Calculated properties

formula & space group & case & experimental value & theory & remark & formation energy from the elements [eV atom⁻¹] \\
\hline
orthorhombic Au8AgIn2 & Immm & - & - & HSE06 & doubtful: it includes the strain energy of another functional's geometry & -0.10 \\
Co3NiAg2Al6 & I4mm & - & - & MACE-MPA-0 (machine-learned potential) & - & -0.42 \\
orthorhombic Sc2Pt5Ge & Pbam & - & - & PET-MAD-S 1.6 (machine-learned potential) & - & -1.06 \\
tetragonal In2PbF4 & I4/mmm & - & - & vdW-DF3-opt1 & - & -2.06 \\
monoclinic Si3Ge4 & C2/m & - & - & r2SCAN & - & 0.01 \\
Ti4CuGaN2 & P-6m2 & - & - & BEEF-vdW & doubtful: it includes the strain energy of another functional's geometry & -1.00 \\
Mg3Au & P63cm & - & - & PET-OMat-S (machine-learned potential) & - & -0.41 \\
triclinic BaCu2Sb2Se6 & P-1 & - & - & HSE06 & - & -0.58 \\
orthorhombic TaW5As6 & Amm2 & - & - & rVV10 & doubtful: it includes the strain energy of another functional's geometry & 0.27 \\
Zr2Ir3Ni3 & Pmmm & - & - & r2SCAN & - & -0.60 \\
Sr2Pd2Ga & Immm & - & - & HSE06 & doubtful: it includes the strain energy of another functional's geometry & -0.75 \\
monoclinic SrCaSiGeN2 & Pm & - & - & PET-OMat-S (machine-learned potential) & - & -0.70 \\
tetragonal Zr2PdZn2 & P4/mbm & - & - & HSE06 & doubtful: it includes the strain energy of another functional's geometry & -0.42 \\
InGaAs2 & P-4m2 & - & - & mBEEF & doubtful: it includes the strain energy of another functional's geometry & -0.36 \\
rhombohedral Sr2CaNi9 & R3m & - & - & SevenNet-l3i5 (machine-learned potential) & - & -0.09 \\
orthorhombic La3Pt3InGa2 & Amm2 & - & - & r²SCAN+SOC & - & -1.09 \\
orthorhombic NiSi & Pmmn & - & NiSi (Pnma): formation enthalpy -86.3 kJ/mol & PBEsol & - & -0.55 \\
tetragonal TiTa2Mo3 & P4/mmm & - & - & PET-OMat-S (machine-learned potential) & - & -0.13 \\
tetragonal Ta3Mo4Cr & P4/mmm & - & - & PBEsol & - & -0.10 \\
cubic ScTiRu6B & F-43m & - & - & PET-MAD-S 1.6 (machine-learned potential) & - & -0.28 \\
trigonal Ga8Sb7P & P3m1 & - & - & BEEF-vdW & - & -0.17 \\
orthorhombic Cu2SiS2Se & Imm2 & - & - & PET-MAD-S 1.6 (machine-learned potential) & - & -0.51 \\
tetragonal SrO & P42/mnm & - & SrO (Fm-3m): formation enthalpy -589.1 kJ/mol, or -3.053 eV/atom (298 K) & PBEsol & doubtful: two programs disagree under PBEsol & -2.66 \\
tetragonal IrPtNi2Al4 & I4mm & - & - & MACE-MPA-0 (machine-learned potential) & - & -0.80 \\
MgCdZn2Te4 & P3m1 & - & - & r2SCAN & - & -0.66 \\
orthorhombic Y5Ge6 & Cmmm & - & - & r²SCAN+D3(BJ)-ATM & - & -0.90 \\
monoclinic Ga6Te3SeS2 & Cm & atomically thin sheet, number of layers: 1 & - & rVV10 & - & -0.40 \\
tetragonal La2PdGa & P4/mmm & - & - & r²SCAN+SOC & - & -0.69 \\
orthorhombic CaMg5Ga2 & Immm & - & - & SevenNet-0 (machine-learned potential) & doubtful: it relaxed to a cell whose proportions differ from the given one's by over 8% & -0.19 \\
trigonal K2Pb2Ge2O7 & P-3 & - & - & HSE06 & - & -1.67 \\
monoclinic TlHfS2F & P21/m & - & - & SevenNet-0 (machine-learned potential) & - & -1.77 \\
orthorhombic NaLi3S4 & C222 & - & - & BLYP & doubtful: it includes the strain energy of another functional's geometry & -0.99 \\